Computed values

LDA+U predicts that FeNiMn2O6 in R3 (on the lattice of FeNiTi2O6) has a net magnetic moment μ of 1.21 μ_B/atom. HSEsol gives B2 CoFe in Pm-3m (+4.5% equibiaxial strain in (110)) a net magnetic moment μ of 2.50 μ_B/atom. Measurements on unstrained CoFe (Pm-3m) find a saturation moment per atom of 2.4 μB (nearly complete atomic order). MS-PBEl gives Sc6IrCo5 in Cmmm (+4.5% uniaxial strain along [001]) a net magnetic moment μ of 0.13 μ_B/atom. GAM predicts that Ba2LaCoO6 in Fm-3m (+2% biaxial strain in the (001) plane, other dimensions held) (remark: doubtful: this method may have relaxed the cell to another structure than the given one) has a net magnetic moment μ of 0.20 μ_B/atom. PBEsol gives Cu3Au-type MnPt3 a net magnetic moment μ of 1.04 μ_B/atom. Experimentally, it has a saturation moment per atom of 1.01 μB. WC gives iron monotelluride (FeTe) in Fm-3m (remark: not the ground state) a net magnetic moment μ of 1.32 μ_B/atom. EV93 gives CmO2 in Fm-3m (-1% equibiaxial strain in (111)) a net magnetic moment μ of 2.00 μ_B/atom. LDA (VWN) predicts that VPtSe2Te2 in P-3m1 (on the lattice of TaPtSe2Te2) has a net magnetic moment μ of 0.15 μ_B/atom. HSE06 predicts that Cr1 O2 Sn1 in P63/mmc (↑↓↑↓ spin order) has a net magnetic moment μ of 0.00 μ_B/atom. optB86b-vdW predicts that Al1 Co1 U1 in P-62m (+2.25% equibiaxial strain in (0001)) has a net magnetic moment μ of 0.35 μ_B/atom. LDA predicts that Cl6 Cr1 In1 Sn1 in P3 has a net magnetic moment μ of 0.33 μ_B/atom. r²SCAN predicts that Fe2 Pd6 V1 in Fmmm (remark: doubtful) has a net magnetic moment μ of 0.63 μ_B/atom. HSE06 predicts that Ba6 Ni5 O15 in R32 (P = 3 GPa) has a net magnetic moment μ of 0.08 μ_B/atom. PBEsol gives Cr1 Fe2 Ni5 in I4/mmm (-3% equibiaxial strain in (001)) (remark: doubtful) a net magnetic moment μ of 0.64 μ_B/atom. PBEsol predicts that Ca1 Mn2 P2 in I4/mmm ((001) plane strained biaxially by +1%, remaining dimensions unchanged) has a net magnetic moment μ of 0.38 μ_B/atom. PBEsol predicts that Eu3SnZnTe5 in R3m (at 2 GPa) has a net magnetic moment μ of 2.09 μ_B/atom. OFR2 predicts that B2 MnPd in Pm-3m (+2.4% biaxial strain in the (001) plane, other dimensions held) (remark: not the ground state) has a net magnetic moment μ of 2.24 μ_B/atom. HSE06 gives Mn1 Pt1 Te1 in R3m (uniaxially strained by -1% along [1-100]) a net magnetic moment μ of 0.00 μ_B/atom. rev-vdW-DF2 predicts that molybdenum(IV) sulfide (MoS2) in Pa-3 (P = 2 GPa) has a net magnetic moment μ of 0.42 μ_B/atom. PBEsol gives D019 Fe3Ga in P63/mmc (uniaxially strained by +2% along [0001]) a net magnetic moment μ of 1.62 μ_B/atom. LDA predicts that Bi2 Co1 Cu4 Pd5 in Cm has a net magnetic moment μ of 0.17 μ_B/atom. PBEsol+SOC predicts that Mn3 Pt1 in Pm-3n has a net magnetic moment μ of 2.47 μ_B/atom. PBEsol predicts that Cu2 Mn1 in Pnma has a net magnetic moment μ of 0.00 μ_B/atom. HSE06 gives Ra2LaOsO6 in Fm-3m a net magnetic moment μ of 0.30 μ_B/atom. TM gives Y4Rh2Co2BC in I4/mmm (-1.5% uniaxial strain along [001]) a net magnetic moment μ of 0.17 μ_B/atom. OFR2 gives Cr1 Mo1 N4 Ti2 in R3m (cell parameters taken from CrTi2ZrN4) a net magnetic moment μ of 0.24 μ_B/atom. PBEsol predicts that B35 iron monogermanide (uniaxially strained by +3% along [0001], zero transverse strain) has a net magnetic moment μ of 0.67 μ_B/atom. Experiment gives unstrained FeGe (B20, P213) a saturation moment per atom of 0.5 μB (bulk, field-saturated helimagnet). r2SCAN+rVV10 predicts that C4H8CuN2O4 in P21/c (at 4 GPa) has a net magnetic moment μ of 0.05 μ_B/atom. r²SCAN gives Cr1 In1 Pt2 in P4/mmm (-2.4% equibiaxial strain in (001)) a net magnetic moment μ of 0.00 μ_B/atom. PBEsol gives Gd1 In1 Ni1 Pd3 in R3m a net magnetic moment μ of 1.16 μ_B/atom. HSE06 gives neptunium(IV) oxide (NpO2) in Fm-3m a net magnetic moment μ of 1.00 μ_B/atom. PBEsol predicts that Mo1 Rb4 S4 in P-43m (+1.2% [110]/[001] shear strain) has a net magnetic moment μ of 0.22 μ_B/atom.